Computed values

According to GGA-PBE, ordered W$_{0.5}$Mo$_{0.5}$O$_3$ (Cmm2) (initial structure: Cmm2, variant 1) has an atomic volume of 14.4 Å³/atom.
According to GGA-PBEsol, TaW$_2$ (Fmmm) has an electronic density of states near the Fermi level (within about 0.2 eV) of 0.441 states/eV per atom and an average electron speed at the Fermi level of 7.833 10⁵ m/s.
According to PET-MAD-S 1.6 (machine-learned potential), Mg$_5$In (P$\bar{6}$2m) (ε$_{biax}$ = +2.4% in the (0001) plane) has an atomic volume of 23.1 Å³/atom.
At the GGA-PBE level, CaSrTi$_2$O$_6$ (Amm2) (ε$_{biax}$ = -2% in the (001) plane) shows an effective mass of electrons of 0.63 m₀.
At the RPBE level, PtCuAl$_2$ (Cm) shows an electronic density of states near the Fermi level (within about 0.2 eV) of 0.260 states/eV per atom and an average electron speed at the Fermi level of 7.763 10⁵ m/s.
According to GGA-PBEsol, WMoTe4 (P-3m1) (-1.6% biaxial strain in the (0001) plane) has a calculated direct band gap of 1.047 eV.
At the GGA-PBEsol level, polar orthorhombic HfO$_2$ (Pca2$_1$) (external pressure of 7.5 GPa) shows an atomic volume of 10.6 Å³/atom. Experiment gives HfO2 (P21/c) at ambient pressure a volume of 11.53 Å³/atom (diffraction).
According to PET-OMAD-S (machine-learned potential), Li$_2$MgSb (P4/mmm) has a min. optical phonon freq. at Γ (imag. as negative) of 125.8 cm^-1.